{"compound": "TlAsS2", "space_group": "P21/c", "method": "DFT-LDA", "lattice constant a [Å]": 5.906, "lattice constant b [Å]": 11.095, "lattice constant c [Å]": 11.818, "cell angle β [degrees]": 104.38}
{"compound": "Rb2AgVS4", "space_group": "Fddd", "expt.": "a = 5.82, b = 13.359, c = 23.184 Å (diffraction, on the paper's own axes)", "method": "vdW-DF-cx", "lattice constant a [Å]": 5.741, "lattice constant b [Å]": 13.252, "lattice constant c [Å]": 22.973}
{"compound": "FeCr2O4", "space_group": "Fd-3m", "expt.": "a = 8.379 Å (chromite)", "method": "optB88-vdW", "lattice constant a [Å]": 8.355}
{"compound": "Ni", "expt.": "a = 3.524 Å (fcc)", "method": "optB86b-vdW", "lattice constant a [Å]": 3.490}
{"compound": "ThSi2-type BaGe2", "space_group": "I4_1/amd", "expt.": "a = 4.769, c = 14.737 Å", "method": "r²SCAN-L", "lattice constant a [Å]": 4.788, "lattice constant c [Å]": 14.730}
{"compound": "BiCdO2Cl", "space_group": "P21/m", "expt.": "a = 7.588, b = 4.14, c = 6.059 Å (293 K, powder X-ray diffraction, on the paper's own axes)", "method": "MS2", "lattice constant a [Å]": 6.105, "lattice constant b [Å]": 4.170, "lattice constant c [Å]": 7.559, "cell angle β [degrees]": 99.93}
{"compound": "rocksalt YS", "space_group": "Fm-3m", "expt.": "a = 5.466 Å (NaCl type)", "method": "PBE0", "lattice constant a [Å]": 5.502}
{"compound": "Ba4Ga4SnSe12", "space_group": "P-421c", "expt.": "a = 13.607, c = 6.51 Å (tetragonal)", "method": "BEEF-vdW", "lattice constant a [Å]": 14.012, "lattice constant c [Å]": 6.605}